DFT results

cubic Co in Fm-3m, cubic was studied in PBEsol, where its DOS within ~0.4 eV of EF equals 1.105 states/eV per atom, its degree of spin polarisation around EF equals -70.89 % and its highest spin moment of any atom equals 1.752 Bohr magnetons. Experimentally, Co (cubic close-packed (fcc), nanocrystalline, Fm-3m) has an ordered moment of 1.8 μB (film, 21.6 nm, for Co, 300 K, SQUID magnetometry). Within r2SCAN+D3(BJ), orthorhombic WSiGe in Cmmm, orthorhombic (1 + 1 superlattice) is found to have a DOS within ~0.4 eV of EF of 0.153 states/eV per atom. monoclinic GaAlNP in Pm, monoclinic (1 + 1 superlattice) was studied in revPBE, where its DOS within ~0.4 eV of EF equals 0.067 states/eV per atom. Within PBE+D3(BJ), monoclinic SnVS4 in P2/m, monoclinic is found to have a DOS within ~0.4 eV of EF of 0.513 states/eV per atom, a degree of spin polarisation around EF of 49.52 % and a highest spin moment of any atom of 0.789 Bohr magnetons. monoclinic NiNbHf2Si4 in Pm, monoclinic was studied in r2SCAN, where its DOS within ~0.4 eV of EF equals 0.414 states/eV per atom. Si6GeCSn4 in P-4m2 (1 + 1 superlattice) was studied in PBEsol, where its DOS within ~0.4 eV of EF equals 0.218 states/eV per atom. Within PBEsol, trigonal Hf2S2TeSe in P3m1, trigonal (1 + 1 superlattice) is found to have a DOS within ~0.4 eV of EF of 0.179 states/eV per atom. orthorhombic InAlCa in Imma, orthorhombic (1 + 1 superlattice) was studied in r2SCAN+rVV10, where its DOS within ~0.4 eV of EF equals 0.448 states/eV per atom. ReO3-type MoO3 in Pm-3m, cubic was studied in PBEsol (remark: doubtful), where its DOS within ~0.4 eV of EF equals 0.207 states/eV per atom. Within PBEsol, tetragonal NiPtFeMn in P4mm, tetragonal is found to have a DOS within ~0.4 eV of EF of 0.939 states/eV per atom, a degree of spin polarisation around EF of -26.11 % and a highest spin moment of any atom of 3.366 Bohr magnetons. tetragonal PtAg in P4/mmm, tetragonal (1 + 1 superlattice) was studied in PW91 (remark: doubtful), where its DOS within ~0.4 eV of EF equals 0.696 states/eV per atom. tetragonal SnAgPdNi in P4/nmm, tetragonal (1 + 1 superlattice) was studied in PBEsol, where its DOS within ~0.4 eV of EF equals 0.478 states/eV per atom.